PBEsol gives tetragonal WPt4 (I4/m, tetragonal) a Debye temperature from elastic wave velocities of 327.9 K.
N12 gives trigonal CsRb2I3 (P-3m1, trigonal) a Debye temperature from elastic wave velocities of 100.1 K.
PET-OMat-S (machine-learned potential) gives orthorhombic LaRh2ZnIn2 (Cccm, orthorhombic) a Debye temperature from elastic wave velocities of 233.2 K.
PBEsol predicts that orthorhombic TiIr5 (Cmmm, orthorhombic) has a Debye temperature from elastic wave velocities of 445.9 K.
HISS gives TaRuNiCu (Pmmm) a Debye temperature from elastic wave velocities of 414.8 K.
PBEsol predicts that monoclinic Na2Li2HfO4 (C2/m, monoclinic) has a Debye temperature from elastic wave velocities of 451.8 K.
PET-OMat-S (machine-learned potential) predicts that VFe3O6 (R3) (remark: not the ground state) has a Debye temperature from elastic wave velocities of 529.4 K.
WC gives trigonal GaAlBAs3 (P3m1, trigonal) a Debye temperature from elastic wave velocities of 396.6 K.
PBEsol predicts that orthorhombic Cu2HgSnS2Te2 (Fmm2, orthorhombic) has a Debye temperature from elastic wave velocities of 202.7 K.
PBEsol predicts that orthorhombic ordered KNa0.5Li0.5ZnS2 (C222, orthorhombic) has a Debye temperature from elastic wave velocities of 254.3 K.
PBEsol predicts that hexagonal scandium monoselenide (P-6m2, hexagonal) has a Debye temperature from elastic wave velocities of 411.5 K.
r2SCAN gives LiNbO3-type magnesium titanate (R3c, rhombohedral) a Debye temperature from elastic wave velocities of 746.3 K. Experimentally, MgTiO3 (R-3) has a Debye temperature of 687 K (from elastic constants, from the density and sound velocities measured by Liebermann).
r2SCAN predicts that triclinic AuBiW2O8 (P-1, triclinic) has a Debye temperature from elastic wave velocities of 302.4 K.
HSE06 predicts that orthorhombic Sc2HfO2 (Immm, orthorhombic) has a Debye temperature from elastic wave velocities of 490.0 K.
HSE06 predicts that tetragonal Ru3Zn (I4/mmm, tetragonal) has a Debye temperature from elastic wave velocities of 421.8 K.
PBEsol gives monoclinic Sr2LuSbO6 (C2/m, monoclinic) a Debye temperature from elastic wave velocities of 448.6 K.
PET-MAD-S 1.6 (machine-learned potential) predicts that orthorhombic ordered AlP0.2Sb0.8 (Imm2, orthorhombic) has a Debye temperature from elastic wave velocities of 306.9 K.
PBEsol gives orthorhombic ordered In0.5Ga0.25Al0.25Sb (Pmm2, orthorhombic) a Debye temperature from elastic wave velocities of 219.4 K.
PBEsol predicts that orthorhombic ordered In0.75Al0.25As0.75Sb0.25 (Pmm2, orthorhombic) has a Debye temperature from elastic wave velocities of 246.5 K.
PBEsol predicts that RbMg4PAs2 (P4/mmm) has a Debye temperature from elastic wave velocities of 270.2 K.
PBEsol gives cubic MgScPtZn (F-43m, cubic) a Debye temperature from elastic wave velocities of 296.5 K.
SOGGA predicts that K5H4Cl (Immm) has a Debye temperature from elastic wave velocities of 288.8 K.
PBEsol gives tetragonal HgBeC4N4S4 (I-4, tetragonal) a Debye temperature from elastic wave velocities of 153.0 K.
PBEsol gives Fr2CuAgS3O (Cm) a Debye temperature from elastic wave velocities of 95.58 K.